Computed values

At the RS-DDH level, a substitutional Se impurity at the Cl site (SeCl) (site 1 of 2) in YNa$_2$KCl$_6$ (space group R3, no. 146) (1 in 18) (remark: doubtful) shows a calculated widest DOS gap near the Fermi level E$_F$ of 3.839 eV. At the PET-OMat-S (machine-learned potential) level, the (110) surface of ordered PbSnS$_{1.5}$Se$_{0.5}$ (space group P4mm, no. 99) (11.7 Å film) shows a surface energy σ of 0.1 J/m2. At the DFT (r2SCAN) level, the (010) surface of MnBiSe$_3$ (space group P2$_1$/m, no. 11) (7.3 Å film) shows a total magnetic moment per atom of 0.8 μ_B/atom. According to HSEsol+SOC, the (010) surface of ordered In$_{0.2}$Al$_{0.8}$P$_{0.8}$As$_{0.2}$ (space group Imm2, no. 44) (7.9 Å film) has an ionization potential (IP) of 5.6 eV. At the HSE12 level, CsBr (space group P6$_3$/mmc, no. 194) shows a calculated band-gap energy of 5.4 eV. In experiments on CsBr (Pm-3m), the band gap is 7.3 eV. According to PET-OMat-S (machine-learned potential), a neutral Ga vacancy (VGa) in GaZnHf$_4$N$_2$ (space group P$\bar{6}$m2, no. 187) (32-atom cell, from the pure elements) has an E$_f$ of 2.6 eV. At the PET-OMAD-S+D3(BJ) (machine-learned potential) level, VTlCs$_2$Se$_4$ (space group I$\bar{4}$2m, no. 121) shows a C$_{11}$ of 46.56 GPa, a C$_{12}$ of 6.93 GPa, a C$_{13}$ of 6.07 GPa, a C$_{33}$ of 58.98 GPa and a C$_{44}$ of 0.56 GPa. According to DFT-PBEsol, CaCoAsO4F (space group C2/c) has a highest spin magnetic moment among all atomic sites of 2.546 μ_B. At the DFT-PBEsol level, the (100) surface of Ga$_2$InN$_2$As (space group Imm2, no. 44) (5.2 Å film) shows a surface energy σ of 0.9 J/m2. At the HSE12s level, AlB2-type NbB$_2$ shows an average DOS within approximately ±0.4 eV of the Fermi level of 0.293 states/eV per atom. At the r2SCAN+SOC level, the (10-10) surface of PtAg5 (space group P-62m) (8.5 Å film) shows a work function Φ of 4.2 eV. At the DFT-PBEsol level, the (10$\bar{1}$0) surface of Cu$_2$Si (space group P$\bar{6}$2m, no. 189) (9.9 Å film) shows a surface energy σ of 1.3 J/m2.